Calculated properties

DFT (PBEsol) gives Sr<sub>3</sub>Ge<sub>2</sub>As<sub>4</sub> (P2<sub>1</sub>/c) a unit-cell edge length a of 7.596 angstrom, a lattice parameter b of 18.43 angstrom, a cell length c of 7.447 angstrom and a conventional-cell β of 111.7 degrees. When it is measured, a = 7.625, b = 18.514, c = 7.47 Å (diffraction structure determination, on the paper's own axes).

RPBE predicts that the bcc In (110) surface (5.4 Å thick layer) has a work function Φ of 3.87 eV. Experimentally, In (tetragonal, I4/mmm) has a work function of 4.12 eV.

HSE06@PBE gives the RbTlO (100) surface (P4/nmm) (10.2 Å thick layer) an EA of 2.84 eV.

DFT (PBEsol) gives ordered In<sub>0.25</sub>Al<sub>0.75</sub>N (P3m1) an average volume per atom of 11.6 A^3/atom.

DFT (r2SCAN) gives Mo substituting for Ru (next to 7 Al, 2 Co, 2 Cu and 3 Ru) in Ru4Co2Cu2Al7 (Cm) (25% Mo) a DOS near E<sub>F</sub> (about ±0.4 eV) of 0.461 states/eV per atom, a spin polarisation of the electronic states near the Fermi level of -16.80 %, a net spin magnetisation per cell of 4.237 Bohr magnetons and a highest spin moment of any atom of 2.060 Bohr magnetons.

DFT (PBEsol) predicts that the neutral V<sub>Cs</sub> defect in CsO<sub>2</sub> (I4/mmm) (24-atom supercell at -2% (001) epitaxial strain) has an average nearest-neighbor outward relaxation at the defect site of 0.054 angstrom and a maximum host-atom displacement of 0.133 angstrom.

DFT (PBEsol) gives the (11-20) surface of NbVN2 (P3m1) (6.1 Å film) (remark: doubtful: the gap is so narrow that the bands may be crossed or inverted) a calculated bandgap of 0.04 eV.

PET-OMat-S+D3(BJ) (machine-learned potential) gives ordered AlP<sub>0.6</sub>As<sub>0.4</sub> (R3m) a VRH shear modulus G of 43.77 GPa, a VRH Young's modulus of 111.5 GPa, an elastic stiffness coefficient c<sub>11</sub> of 149.2 GPa, an elastic stiffness coefficient c<sub>12</sub> of 53.21 GPa, an elastic stiffness coefficient c<sub>13</sub> of 43.27 GPa and an elastic stiffness coefficient c<sub>33</sub> of 160.3 GPa.